TPSS predicts that monoclinic As3Nb2P5W2 (Cm) (remark: doubtful: it includes the strain energy of another functional's geometry) has a formation energy of -0.4 eV/atom.

PBEsol gives orthorhombic NbO4V (Cmmm) (biaxially strained by +2% in the (010) plane) a density of states within about 0.2 eV of the Fermi level of 0.589 states/eV per atom, a spin polarisation near the Fermi level of 85.03 %, a largest spin moment on one atom of 1.557 μB, an energy relative to the unstrained cell of 13.83 meV/atom and a mean in-plane stress, positive in tension of 10.18 GPa.

PBE+rVV10L predicts that cubic VZr (Pm-3m) has a volume of 19 Å³/atom.

r²SCAN+rVV10 gives a sheet of Pt3S3SeTe2 (biaxially strained in plane by +1%) a calculated smallest direct gap of 1.454 eV.

PET-OMat-S (machine-learned potential) gives Sc3InN4 (C2/m) a volume of 12 Å³/atom.

PBEsol predicts that BaSrTi2O6 (Pm) (-1.2% biaxial strain in the (001) plane) has a calculated band gap of 2.0 eV. Measurements on BaSrTi2O6 (alloy, Pm-3m) find a band gap of 3.46 eV (film, optical absorption edge).

SevenNet-0 (machine-learned potential) predicts that orthorhombic Br3Cl3Cs2Pb2 (Pmmm) has a bulk modulus of 20 GPa.

vdW-DF-C09 predicts that monoclinic Al2Ga4P5Sb (Cm) (biaxially strained by -1.6% in the (010) plane) has a calculated smallest direct gap of 0.762 eV.

PBE0@PBE gives Rb2BrCl (P4/mmm) (on the lattice of Cs2BrCl) a calculated band gap of 6.0 eV.

Stillinger-Weber (force field) predicts that trigonal CdS5Zn4 (P3m1) (biaxially strained by +1% in the (0001) plane) has a volume of 21 Å³/atom.

PBEsol predicts that trigonal AlGaN2 (P3m1) has a static dielectric constant of 9.

PET-OMat-S (machine-learned potential) predicts that monoclinic Ge2S5Sb2 (Cm) has a volume of 24 Å³/atom.

HSE06@PBE predicts that K6TaNbS16 (C2) has a calculated smallest direct gap of 2.147 eV.

PBEsol predicts that orthorhombic CGeSiSn (Pmm2) has a density of states within about 0.2 eV of the Fermi level of 0.270 states/eV per atom and a mean Fermi velocity of 8.358 10⁵ m/s.

PBE gives GeSi2O6 (C2) (-1% biaxial strain in the (001) plane) a mean electron effective mass of 0.54 m_e.

r2SCAN predicts that rhombohedral FeLa2O6Sc (R-3) has a net magnetic moment of 0.5 μB/atom.